CoTe2 (cobalt ditelluride), nanosheet, two layers, turned 180°, Te over Co
functional: PW91
electronic DOS in a window of about ±0.2 eV centered on the Fermi energy: 0.595 states/eV per atom

KCuMnS2 [I-4m2]
functional: PBEsol
maximum atom-resolved spin moment: 3.946 Bohr magnetons

ZrTiSiGe [Pm], 1 + 1 superlattice
functional: PET-OMat-S (machine-learned potential)
formation energy per atom: -0.75 eV per atom

NbWMo6 [Pmmm], 1 + 1 superlattice
functional: optB88-vdW
bulk modulus B0: 253 GPa

PbSnTeSe [P4/mmm]
functional: r2SCAN
formation energy per atom: -0.44 eV per atom

In4AlGaSb6 [P3m1], 1 + 1 superlattice
functional: PBE
Voigt–Reuss–Hill shear modulus: 20.55 GPa
E_VRH: 52.49 GPa
C11: 69.59 GPa
C12: 26.78 GPa
C13: 21.10 GPa
C33: 76.14 GPa

CoPdPtNi2 [Pm], 1 + 1 superlattice
functional: PBEsol
electronic DOS in a window of about ±0.4 eV centered on the Fermi energy: 1.315 states/eV per atom
DOS spin polarization near EF: -57.27 %
maximum atom-resolved spin moment: 1.836 Bohr magnetons

Hf2CN [C2/m]
functional: r²SCAN+rVV10
remark: doubtful: it includes the strain energy of another functional's geometry
formation energy per atom: -1.64 eV per atom

AgAu [P4/mmm], 1 + 1 superlattice
functional: PW91
electronic DOS in a window of about ±0.4 eV centered on the Fermi energy: 0.252 states/eV per atom
free-carrier plasma energy averaged over all directions: 8.630 eV
in-plane Drude plasma frequency: 8.837 eV
c-axis unscreened plasma energy: 8.201 eV
product of resistivity and electron mean free path, averaged over directions: 9.194 10⁻¹⁶ Ω m²
ρλ perpendicular to the c-axis: 8.705 10⁻¹⁶ Ω m²
observed: Au0.5Ag0.5 (alloy, Fm-3m): plasma energy 9.02 eV (film, Drude term of a Drude plus two-critical-point model)

AlGaCO [R3m], 1 + 1 superlattice
functional: MACE-MPA-0 (machine-learned potential)
V/N: 12.3 Å^3/atom

CoPt2Ni [Pmmm]
functional: r2SCAN
remark: doubtful: it includes the strain energy of another functional's geometry
formation energy per atom: -0.14 eV per atom

NbNBr, nanosheet, two layers, turned 180°, Br over Br
functional: LDA
remark: doubtful
work function φ: 5.00 eV